Q: What does r2SCAN+rVV10 give for Nb4SiC5 [R3m, No. 160]?
A: The theoretical VBM–CBM gap is 0.0 eV.

Task: estimate the DFT-PBEsol result for YAg4Ga [Cmmm, No. 65].
Answer: theoretical VBM–CBM gap 0.0 eV

Q: What does DFT (LDA) give for PbNbNO2 [P4/mmm, No. 123]?
A: The theoretical VBM–CBM gap is 0.0 eV.

Q: What does LAK give for TaPd2Cu [P4/mmm, No. 123] (keeping the TaAu2Cu lattice)?
A: The theoretical VBM–CBM gap is 0.0 eV.

Task: estimate the DFT-r2SCAN result for ZrWO4 [I41/amd, No. 141].
Answer: theoretical VBM–CBM gap 0.0 eV

Q: What does DFT-HSE06 give for V6CrRu [Cmmm, No. 65]?
A: The theoretical VBM–CBM gap is 0.0 eV.

Q: What does DFT (LDA) give for RbLi3S2 [C2/m] (+2.25% biaxial strain in the (100) plane)?
A: The theoretical VBM–CBM gap is 2.8 eV.

Q: What does DFT-HSE06 give for CrSe [I-4m2, No. 119] (remark: doubtful)?
A: The theoretical VBM–CBM gap is 0.3 eV.

Task: estimate the HSEsol result for Al3PAsSb [P3m1, No. 156].
Answer: theoretical VBM–CBM gap 1.0 eV

Q: What does rVV10 give for Ag2S3 [R-3m, No. 166] (under an applied pressure of 5 GPa)?
A: The theoretical VBM–CBM gap is 0.0 eV.

Q: What does DFT-HSE06 give for Ga2Al3N5 [Imm2] (+2.25% shear strain between [001] and [100])?
A: The theoretical VBM–CBM gap is 4.4 eV.
In the lab, Al0.6Ga0.4N (alloy, wurtzite, P63mc) shows a band gap of 4.72 eV (film, 295 K, optical transmission).

Task: estimate the DFT-HSE06 result for In2AgAu3Sn3 [P3m1, No. 156].
Answer: theoretical VBM–CBM gap 0.0 eV

Task: estimate the rev-vdW-DF2 result for Ni2Se3S [C2/m] (C2/m order with 33% unlike pairs).
Answer: theoretical VBM–CBM gap 0.0 eV

Task: estimate the DFT-HSE06 result for VCu8 [I4/mmm, No. 139] (under uniaxial strain of +4.5% in the [001] direction, other dimensions fixed) (remark: not the ground state).
Answer: theoretical VBM–CBM gap 0.0 eV

Task: estimate the PBEsol+DMFT result for Fe5RuPd4 [Cmmm, No. 65] (ε_biax = -3% in the (100) plane, all other strains zero).
Answer: theoretical VBM–CBM gap 0.0 eV

Task: estimate the DFT-HSE06 result for Cs3ScF6 [Fm-3m, No. 225] (keeping the Cs3TbF6 lattice).
Answer: theoretical VBM–CBM gap 8.0 eV

Task: estimate the r2SCANh result for C6H6N2O4Se [Cc, No. 9] (keeping the C6H6N2O4S lattice).
Answer: theoretical VBM–CBM gap 3.7 eV

Task: estimate the DFT-HSE06 result for ScSnIO6 [P312].
Answer: theoretical VBM–CBM gap 2.2 eV

Task: estimate the PBEsol+DMFT result for NbAgGe2 [P4/nmm, No. 129].
Answer: theoretical VBM–CBM gap 0.0 eV

Task: estimate the HSE06+D3(BJ) result for C6H4FNO [P21].
Answer: theoretical VBM–CBM gap 1.9 eV

Task: estimate the DFT (LDA) result for MgAu2F12 [P-4m2, No. 115] (under an applied pressure of 2 GPa).
Answer: theoretical VBM–CBM gap 1.3 eV

Q: What does DFT (LDA) give for HfSnSe2Te2 [Pm, No. 6] (biaxial ε_∥ = -1%, (001) plane)?
A: The theoretical VBM–CBM gap is 0.0 eV.

Q: What does TM give for In4Ga2P5As [P3m1]?
A: The theoretical VBM–CBM gap is 0.3 eV.

Q: What does DFT-HSE06 give for Ga4BPAs4 [Imm2]?
A: The theoretical VBM–CBM gap is 1.0 eV.